Calculations on GeC in R-3m with GGA-PBEsol yield a hole mass (harmonic mean over directions) of 0.308 m_e, a shear modulus (Hill average) of 133.7 GPa, a Young's modulus (Hill average) of 315.2 GPa, an elastic constant C11 of 383.3 GPa and an elastic constant C12 of 69.95 GPa.
Calculations on α-LiAlO2 in R-3m with rSCAN yield a volume of 7.9 Å³/atom. When LiAlO2 (P41212) is measured, the volume is 10.43 Å³/atom (345 K, diffraction).
With GGA-PBEsol, we obtain for WHfC2 in P-6m2 a resistivity at 300 K of 11.9 μΩ cm.
With LDA, we obtain for Hf2TiC3 in P-3m1 a lowest optical phonon at the zone centre (negative if imaginary) of 128.9 cm⁻¹.